First-principles data

| Formula | Symmetry | System | experiment | Functional | Remark | Result |
|---|---|---|---|---|---|---|
| Sn3Ge5 | Pm | - | - | DFT-r2SCAN | - | D(E) averaged from about 0.4 eV below to about 0.4 eV above E$_{F}$ 0.054 states/eV per atom |
| smithsonite (ZnCO$_{3}$) | R$\bar{3}$c | - | volume 9.39 Å³/atom (diffraction) | SCAN | - | atomic volume 9 Å³/atom |
| SrTiO$_{3}$ | Imma | - | SrTiO3 (perovskite, Pm-3m): band gap 3.3 eV | DFT-PBE | - | calculated band gap 1.9 eV |
| NaMoO2 | R-3m | -0.75% biaxial strain in the (11-20) plane | unstrained NaMoO2 (α-NaFeO2 type, R-3m): a = 2.92, c = 17.12 Å | DFT-PBEsol | - | unit cell dimension c 17.58 Å; mass per unit volume 6.220 g/cc; average nearest-neighbour interatomic distance 2.148 Å; minimum first-shell distance around O 2.111 Å; longest O bond length in the first coordination shell 2.273 Å; lattice strain perpendicular to the (11$\bar{2}$0) planes 0.455 % |
| Na$_{2}$OsBr$_{6}$ | Fm$\bar{3}$m | - | - | DFT (LDA) | doubtful | atomic volume 26 Å³/atom |
| Al$_{3}$InP$_{4}$ | P$\bar{4}$3m | +1% (001) biaxial strain | - | SevenNet-l3i5 (machine-learned potential) | without LO-TO splitting | ω$_{max}$(Γ) 388 cm⁻¹ |
| HfZrO$_{4}$ | P2$_{1}$ | -2.4% (001) biaxial strain | - | DFT-PBEsol | - | atomic volume 11 Å³/atom |
| VMo2N3 | P-3m1 | - | - | DFT-r2SCAN | doubtful: it includes the strain energy of another functional's geometry | formation energy from the elements -0.8 eV atom⁻¹ |
| cubic Laves phase Au$_{2}$Pb | - | +1.2% (110) biaxial strain | - | EAM (force field) | - | wavenumber of the lowest-lying optical phonon at the Brillouin zone centre (negative if imaginary) 43.73 cm⁻¹ |
| SiGeO$_{4}$ | P1 | 2 GPa | - | DFT-r2SCAN | - | atomic volume 16 Å³/atom |
| ScAlN2 | Pmn21 | Pm order with 50% unlike pairs | - | DFT-PBE | - | energy per atom referenced to the P3m1 atomic arrangement -48.18 meV atom⁻¹ |
| Sr$_{2}$ZrVO$_{6}$ | P4/mmm | - | - | DFT-PBEsol | doubtful: it includes the strain energy of another functional's geometry | formation energy from the elements -3.1 eV atom⁻¹ |
| rocksalt HfC | - | - | formation enthalpy -225.9 kJ/mol (cubic, 298 K) | DFT-PBEsol | doubtful | formation energy from the elements -1.0 eV atom⁻¹ |
| TlInS$_{2}$-III | - | +2% (11$\bar{2}$0) biaxial strain | - | WC | - | wavenumber of the lowest-lying optical phonon at the Brillouin zone centre (negative if imaginary) 31.75 cm⁻¹ |
| TiNb$_{2}$Mo$_{3}$N$_{6}$ | P3m1 | - | - | WC | - | D(E) averaged from about 0.4 eV below to about 0.4 eV above E$_{F}$ 0.429 states/eV per atom |
| Ge$_{3}$Si$_{3}$N$_{8}$ | C2 | +2.4% [001] uniaxial strain, lateral dimensions fixed | - | HSE03 | - | calculated smallest direct gap 4.140 eV |
| MnI2 | C2/m | +2.4% uniaxial strain along [010] | - | mBJ | doubtful | direction-averaged hole mass m$_{h}$ (harmonic mean) 0.871 m0 |
| AuCd3 | Pm-3m | -1.6% biaxial strain in the (001) plane | unstrained AuCd3 (Cu3P type, P63cm): density 10.88 g/cm³ (X-ray density, X-ray diffraction) | DFT-PBEsol | - | mass per unit volume 11.69 g/cc; average nearest-neighbour interatomic distance 2.956 Å; minimum first-shell distance around Cd 2.956 Å; longest Cd bond length in the first coordination shell 3.014 Å; lattice strain perpendicular to the (001) planes 2.201 % |
| Zn$_{2}$SSe | P$\bar{4}$m2 | +2% (001) biaxial strain | - | GW (G0W0 from PBE) | - | calculated band gap 2.2 eV |
| Ti$_{3}$Al$_{5}$ | Pmmm | +2% [100] uniaxial strain | - | DFT-PBEsol | - | longest Al bond length in the first coordination shell 2.907 Å; average strain perpendicular to the loading direction -0.539 % |
| Ba$_{2}$Ca$_{3}$Co$_{9}$ | R3m | - | - | DFT-PBE | - | formation energy from the elements 0.2 eV atom⁻¹ |
| RbCdBr$_{3}$ | Pm$\bar{3}$m | - | - | PBE+D3(BJ) | - | wavenumber of the lowest-lying optical phonon at the Brillouin zone centre (negative if imaginary) 29.79 cm⁻¹ |
| MoSSe | P-6m2 | -2.4% uniaxial strain along [1-100] | - | DFT (LDA) | - | strain energy 7.114 meV atom⁻¹; axial stress under uniaxial loading (tensile positive) -5.281 GPa |
| Mg$_{3}$Zn$_{5}$O$_{8}$ | Pm | Pm ordering, 46% unlike pairs | - | DFT (LDA) | - | formation energy from the elements -2.2 eV atom⁻¹ |
| VMoSTe$_{3}$ | P3m1 | in the WMoSTe$_{3}$ lattice | - | HSEsol | - | largest on-site spin moment 1.406 μ_B |
| Ag$_{5}$FBr$_{4}$ | I4/mmm | - | - | DFT-r2SCAN | - | atomic volume 24 Å³/atom |
| PHF$_{2}$ | P2$_{1}$2$_{1}$2$_{1}$ | 3 GPa | - | r2SCAN+D3(BJ) | - | calculated smallest direct gap 2.847 eV |
| In8Se7S | P3m1 | - | - | PBE+D3(BJ) | - | formation energy from the elements -0.5 eV atom⁻¹ |
| PtNiAl$_{2}$ | Pmn2$_{1}$ | -3% biaxial strain parallel to (100), zero out-of-plane strain | - | DFT-PBEsol | - | average nearest-neighbour interatomic distance 2.434 Å; minimum first-shell distance around Pt 2.464 Å; longest Pt bond length in the first coordination shell 2.692 Å |
| Na$_{2}$NiO$_{2}$ | Immm | - | - | MACE-MPA-0 (machine-learned potential) | - | energy per atom referenced to the Cmc21 structure 1.73 meV atom⁻¹ |
| Na$_{2}$PbO$_{2}$ | P2$_{1}$2$_{1}$2$_{1}$ | - | - | PBE+D3(BJ) | - | calculated smallest direct gap 2.289 eV |
| FeSbO$_{4}$ | F222 | +2.4% (100) biaxial strain | - | DFT-r2SCAN | - | total magnetic moment per atom 0.0 μ_B/atom |